| Compound | Symmetry | System | lab value | Theory | Remark | Result |
|---|---|---|---|---|---|---|
| HfTaSe4 | - | sheet, -2% biaxial strain in its plane | - | LDA | - | work function 5.11 eV |
| Ca₂Y₂CBi₂ | P6̄m2, no. 187 | - | - | r²SCAN | - | computed band gap 0.00 eV |
| 2H-InCuO₂ | P6₃/mmc, no. 194 | +1% axial strain in the [0001] direction | - | PBEsol | - | energy relative to the unstrained cell 1.007 meV/atom; uniaxial stress, positive in tension 2.460 GPa |
| Ba2SnZrO6 | P4/mmm | - | - | PBEsol+U | - | lowest optical phonon at the zone centre (negative if imaginary) 83.47 cm⁻¹ |
| CuS | P4₂/mmc, no. 131 | -0.5% axial strain in the [110] direction | - | LDA | - | computed band gap 0.00 eV |
| Cr₄Cs₂O₉ | P4₂/m, no. 84 | - | - | PBE+U | - | volume 17.5 Å³/atom |
| Ta₇ZrC₈ | P2/m, no. 10 | pressurized to 7.5 GPa | - | r²SCAN | - | volume 11.1 Å³/atom |
| Cu₃InO₂ | R3̄m, no. 166 | - | - | PBEsol | - | density of states within about 0.2 eV of the Fermi level 0.048 states/eV per atom |
| AlBNP | P6̄m2, no. 187 | +0.75% (0001) biaxial strain | - | PBE+D3 | - | volume 14.9 Å³/atom |
| ZrF | R3̄m, no. 166 | - | - | optB88-vdW | - | computed band gap 0.00 eV |
| Mo₆SbS₈ | R3̄, no. 148 | +4.5% (0001) biaxial strain | - | LAK | - | density of states within about 0.4 eV of the Fermi level 0.421 states/eV per atom |
| GaTeCl | - | ultrathin sheet | - | PBE0@PBE | - | ionization energy 7.52 eV |
| NiAgAsCl | R3m, no. 160 | +1.6% (0001) biaxial strain | - | PBE | - | volume 19.0 Å³/atom |
| Ga₄Se₃S | P3m1, no. 156 | +1% (0001) biaxial strain | - | PBE+D3(BJ) | - | strain normal to the (0001) plane -0.648 % |
| Al₅Cu₃Ni₂ | P4/mmm, no. 123 | shear strain of +1.5% between the [001] and [100] directions | - | PBE | - | mean distance to the nearest neighbour 2.524 Å; shortest distance from Al to its first shell of neighbours 2.490 Å; longest distance from Al to its first shell of neighbours 3.079 Å |
| Pb2SnZrO6 | P4/mmm | at 12 GPa | - | PBEsol | - | lattice constant a 5.673 Å; lattice constant c 4.042 Å; density 9.195 g/cm³; mean distance to the nearest neighbour 2.169 Å; mean distance from the Zr site to its 6 nearest neighbours 2.021 Å |
| Ge₇Sn | P3m1, no. 156 | +3% (0001) biaxial strain | Ge7Sn (alloy, Fd-3m): band gap = 0.46 eV (film, 295 K, photoluminescence peak) | HSE03 | doubtful: the step to a band edge, which was taken from another method's bands, may not hold here | computed band gap 0.00 eV |
| Ni₆CoMn | C2/m, no. 12 | -1% (001) biaxial strain | - | PBEsol | - | density of states within about 0.2 eV of the Fermi level 1.330 states/eV per atom; spin polarisation near the Fermi level -61.06 %; largest spin moment on one atom 3.067 μB |
| Cu₂SrO₂ | I4₁/amd, no. 141 | (001) in-plane biaxial strain of +1.6%, no out-of-plane cell relaxation | - | PBE | without LO-TO splitting | top optical phonon 564 cm-1 |
| MgHgH3F | Amm2 | - | - | PET-MAD-S 1.6 (machine-learned potential) | - | energy of formation -0.58 eV/atom |
| Pd4SiGe3 | I4mm | -0.8% uniaxial strain along [100] | - | MACE-MPA-0 (machine-learned potential) | - | volume 15.4 Å³/atom |
| Cd₂MgS₃ | P6₃mc, no. 186 | - | - | PBE | - | volume 25.1 Å³/atom |
| SnZrS₄ | - | ultrathin sheet | - | LDA | - | electron affinity 6.51 eV |
| LaScNb2O8 | I-4 | +3% uniaxial strain along [001] | - | MACE-MPA-0 (machine-learned potential) | - | volume 13.2 Å³/atom |
| GeO | Cmce, no. 64 | - | GeO (amorphous): formation enthalpy = -60.8 kcal/mol (Knudsen mass spectrometry) | r²SCAN+rVV10 | doubtful: it includes the strain energy of another functional's geometry | energy of formation -1.02 eV/atom |
| Ti₃HfO₈ | I4̄2m, no. 121 | fixed HfZr₃O₈ cell | - | PBEsol | without LO-TO splitting | top optical phonon 717 cm-1 |
| fluorite ZrO₂ | - | - | C12 = 110 GPa (cubic, single crystal, Y2O3-stabilised, 4-20 wt% Y2O3), Poisson's ratio = 0.31 (cubic, 298 K); ZrO2 (phase not stated): longitudinal speed of sound = 7020 m/s (ceramic, sample density 5.70 g/cm3) | PBEsol | doubtful | elastic constant C12 107.2 GPa; Poisson's ratio (Hill average) 0.311; longitudinal speed of sound in a polycrystal 7.989 km/s |
| Pt₃TaS₆Se₂ | P2/m, no. 10 | (100) in-plane biaxial strain of +2%, no out-of-plane cell relaxation | - | GFN1-xTB (tight binding) | doubtful: the average over energy may be far from the value at the Fermi level itself, and can even change the other way | density of states within about 0.4 eV of the Fermi level 0.345 states/eV per atom |
| TaScK₄Cl₁₂ | R3̄m, no. 166 | - | - | PBE | - | hole mass (harmonic mean over directions) 2.416 m_e |
| MnS₂ | Pnnm, no. 58 | - | - | rev-vdW-DF2 | not the ground state; doubtful | density of states within about 0.2 eV of the Fermi level 0.347 states/eV per atom; spin polarisation near the Fermi level -45.07 % |
| Al₄Co | Ccce, no. 68 | - | - | PBE | - | density of states within about 0.2 eV of the Fermi level 0.687 states/eV per atom |
| SnTiMg₂O₆ | R3, no. 146 | (101̄0) in-plane biaxial strain of -3.6%, no out-of-plane cell relaxation | - | LDA+U | - | hole mass (harmonic mean over directions) 1.758 m_e |